We ran HSE12 on Fe substituting for Rh in ScRh2Ni [P4/mmm] (1 in 16) and found that its density of states within about 0.4 eV of the Fermi energy is 0.372 states/eV per atom, its spin polarization around the Fermi energy is -22.11 %, its M_tot per cell is 16.13 μ_B and its largest atomic spin magnetic moment is 3.634 μ_B. In the lab, Mn3Ga (P63/mmc) shows an ordered moment of 2.4 μB (D0_19, for Mn). We ran LDA on D019 Mn₃Ga (remark: not the ground state) and found that its density of states within about 0.4 eV of the Fermi energy is 1.272 states/eV per atom, its spin polarization around the Fermi energy is -3.77 % and its largest atomic spin magnetic moment is 2.874 μ_B. We ran N12-SX on InBi₄Te₇ [P-3m1] and found that its density of states within about 0.4 eV of the Fermi energy is 0.190 states/eV per atom. We ran r2SCAN+SOC on platinum substituting for iridium (Pt_Ir) in SrLaIr [P2₁/m] (1/8 substitution) and found that its density of states within about 0.4 eV of the Fermi energy is 0.568 states/eV per atom. We ran AM05 on carbon substituting for nitrogen (C_N) (next to 3 Ta and 3 Ti) in Ti₃TaAl₂N₂ [P3m1] (1/8 substitution) and found that its density of states within about 0.4 eV of the Fermi energy is 0.414 states/eV per atom. When scandium substituting for niobium (Sc_Nb) in beta-niobium hemicarbide [P-31m] (1/18 substitution) is calculated with GGA-PBEsol, the density of states within about 0.4 eV of the Fermi energy is 0.548 states/eV per atom. When Ti₉In₃O₂ [P-3m1] is calculated with r2SCAN+SOC, the density of states within about 0.4 eV of the Fermi energy is 0.978 states/eV per atom. When platinum substituting for tantalum (Pt_Ta) in TaS₂ (tantalum disulphide) [R-3m] (dopant: Pt, 25%) is calculated with rMS-RPBEl, the density of states within about 0.4 eV of the Fermi energy is 0.370 states/eV per atom. We ran GGA-PBEsol on Fe substituting for Mn in hexagonal MnCoGe [P63/mmc] (16.7% Fe) and found that its density of states within about 0.4 eV of the Fermi energy is 0.826 states/eV per atom, its spin polarization around the Fermi energy is -17.47 %, its M_tot per cell is 16.95 μ_B and its largest atomic spin magnetic moment is 2.689 μ_B. We ran GGA-PBEsol on Mn substituting for Rh in Fe5RhPt2 [I4/mmm] (1 in 4) and found that its density of states within about 0.4 eV of the Fermi energy is 1.205 states/eV per atom, its spin polarization around the Fermi energy is -17.74 %, its M_tot per cell is 59.31 μ_B and its largest atomic spin magnetic moment is 2.935 μ_B. When Ti₂IrAl₃ [P6₃/mmc] is calculated with SOGGA, the density of states within about 0.4 eV of the Fermi energy is 0.920 states/eV per atom, the spin polarization around the Fermi energy is 0.14 % and the largest atomic spin magnetic moment is 0.350 μ_B. When Y₃Al₂S₆ [C2/m] is calculated with TASK, the density of states within about 0.4 eV of the Fermi energy is 0.410 states/eV per atom. When yttrium substituting for silver (Y_Ag) in Ti₂Ag [I4/mmm] (1/9 substitution) is calculated with r²SCAN, the density of states within about 0.4 eV of the Fermi energy is 0.863 states/eV per atom. When bismuth substituting for tin (Bi_Sn) in Sc₄RuRh₂Sn [R-3m] (1/4 substitution) is calculated with LDA, the density of states within about 0.4 eV of the Fermi energy is 0.517 states/eV per atom. We ran r²SCAN on LaRhAl₄Si₂ [P4/mmm] and found that its density of states within about 0.4 eV of the Fermi energy is 0.284 states/eV per atom. When the neutral boron self-interstitial (Bᵢ) in AlB₇P₆As₂ [P3m1] (periodic cell with 48 atoms) is calculated with LDA, the density of states within about 0.4 eV of the Fermi energy is 0.111 states/eV per atom. When the neutral nitrogen self-interstitial (Nᵢ) in WMo₃N₂ [P-4m2] (periodic cell with 24 atoms) is calculated with HSE12s, the density of states within about 0.4 eV of the Fermi energy is 0.408 states/eV per atom. Experimentally, MgTb (Pm-3m) has an ordered moment of 7.34 μB (for Tb, 4.2 K, neutron diffraction). When CsCl-type MgTb is calculated with PBEsol+SOC, the density of states within about 0.4 eV of the Fermi energy is 3.559 states/eV per atom, the largest atomic spin magnetic moment is 5.718 μ_B and the largest magnitude of the atomic orbital moment μ_L is 1.800 μ_B. When Al₄Hf₂ZrC₆ [R-3m] is calculated with HISS, the density of states within about 0.4 eV of the Fermi energy is 0.082 states/eV per atom. When a neutral P-on-Sb antisite in InAlPSb [P21/m] (32-atom cell) is calculated with HSE06, the density of states within about 0.4 eV of the Fermi energy is 0.200 states/eV per atom. We ran r2SCAN+D3(BJ)-ATM on Ti₃Ta₂Nb₂N₇ [Cm] and found that its density of states within about 0.4 eV of the Fermi energy is 0.486 states/eV per atom. We ran BEEF-vdW on Au substituting for Pt in Mg2PtPd [Cmmm] (12.5% Au) and found that its density of states within about 0.4 eV of the Fermi energy is 0.278 states/eV per atom. We ran HSE06 on the neutral molybdenum vacancy (V_Mo) (site 1 of 5) in Nb₃Mo₅CN₇ [Pm] (periodic cell with 32 atoms) and found that its density of states within about 0.4 eV of the Fermi energy is 0.290 states/eV per atom. When SnGe₂ [Cm] is calculated with GGA-PBEsol (remark: doubtful: the average over energy may be far from the value at the Fermi level itself, and can even change the other way), the density of states within about 0.4 eV of the Fermi energy is 0.139 states/eV per atom.